DFT results

OFR2 predicts that rhombohedral Ba<sub>2</sub>MnB<sub>2</sub>O<sub>6</sub> [#166] (remark: not the ground state) has a largest spin moment on one atom of 4.490 μB. DFT-HSE06 gives Mn4HgO5 [I4/m] a largest spin moment on one atom of 4.514 μB. TASK gives H4MnAs3NS6 [R3] (+2.25% biaxial strain in the (0001) plane) a largest spin moment on one atom of 4.563 μB. DFT-r2SCAN predicts that monoclinic YCoF<sub>5</sub> [#15] has a largest spin moment on one atom of 2.772 μB. WC predicts that cubic TiCo [#221] (under uniaxial strain of -2.4% in the [111] direction) (remark: doubtful) has a largest spin moment on one atom of 0.751 μB. mBJ predicts that orthorhombic K<sub>2</sub>FeO<sub>4</sub> [#63] has a largest spin moment on one atom of 0.936 μB. DFT-r2SCAN predicts that orthorhombic CsUAuS<sub>3</sub> [#63] (remark: doubtful: the cell isn't fully relaxed) has a largest spin moment on one atom of 2.060 μB. PBEsol+U gives monoclinic CaCoS<sub>2</sub>O<sub>8</sub> [#12] a largest spin moment on one atom of 2.726 μB. r2SCAN+D3(BJ) predicts that UO2Br [Cmcm] (+1.6% uniaxial strain along [100]) has a largest spin moment on one atom of 0.878 μB, an energy relative to the unstrained cell of 5.903 meV/atom and a uniaxial stress, positive in tension of 5.580 GPa. DFT-HSE06 gives RbCuMnTe2 [I-4m2] (+2.4% uniaxial strain along [001], other dimensions held) a largest spin moment on one atom of 4.453 μB, an energy relative to the unstrained cell of 1.517 meV/atom and a uniaxial stress, positive in tension of 0.782 GPa. DFT (LDA) predicts that triclinic C<sub>30</sub>H<sub>16</sub>N<sub>9</sub> [#2] has a largest spin moment on one atom of 0.001 μB. DFT-PBEsol predicts that trigonal Ag<sub>2</sub>CrS<sub>2</sub>F [#164] (tetrahedral spin order) has a largest spin moment on one atom of 2.776 μB and an energy relative to the parallel start of 22.95 meV per Cr atom. WC gives cubic LaCoZn<sub>3</sub> [#221] (pressurized to 15 GPa) (remark: doubtful) a largest spin moment on one atom of 0.000 μB. revPBE0 predicts that trigonal Eu<sub>2</sub>H<sub>3</sub>Br [#164] has a largest spin moment on one atom of 6.706 μB. TPSSh gives beta-O [R-3m] a largest spin moment on one atom of 0.811 μB. DFT-PBEsol predicts that monoclinic UCu<sub>2</sub>P<sub>2</sub>O<sub>10</sub> [#12] ((010) biaxial strain, ε = +3%) has a largest spin moment on one atom of 0.609 μB, an energy relative to the unstrained cell of 9.538 meV/atom and a mean in-plane stress, positive in tension of 3.792 GPa. PBEsol+U predicts that half-Heusler ErNiBi has a largest spin moment on one atom of 2.984 μB. DFT-r2SCAN predicts that Cd2CrAl3O8 [R-3m] (+3.38% shear strain between [11-20] and [0001]) has a largest spin moment on one atom of 2.902 μB, an energy relative to the unstrained cell of 2.305 meV/atom and a shear stress of 2.038 GPa. DFT-r2SCAN predicts that monoclinic MoTlOCl<sub>4</sub> [#5] (under uniaxial strain of +3% in the [001] direction, other dimensions fixed) has a largest spin moment on one atom of 0.855 μB. WC gives wurtz-stannite Cu<sub>2</sub>FeSiS<sub>4</sub> (↑↑↓↓) a largest spin moment on one atom of 2.992 μB. As measured, Cu2FeSiS4 (Pmn21) has an ordered moment of 2.9 μB (for Fe, 2 K, neutron powder diffraction). SCAN0 predicts that triclinic CuFeBr<sub>2</sub>I<sub>2</sub> [#1] ((010) biaxial strain, ε = -1%) has a largest spin moment on one atom of 3.976 μB. DFT-HSE06 gives MnGaNO [Pca21] (remark: not the ground state) a largest spin moment on one atom of 4.516 μB and a median energy of the optical transitions of 8.822 eV. DFT-PBEsol predicts that tetragonal Na<sub>3</sub>MnO<sub>4</sub> [#121] has a largest spin moment on one atom of 1.609 μB. DFT-PBEsol gives cubic MnTiF<sub>6</sub> [#225] (-1.5% biaxial strain in (111), no Poisson relaxation) a largest spin moment on one atom of 4.497 μB, a magnetocrystalline anisotropy (positive for an easy axis) of 0.000 meV/atom, a magnetocrystalline anisotropy per volume (positive for an easy axis) of 0.002 MJ/m³ and a mean in-plane stress, positive in tension of -2.824 GPa.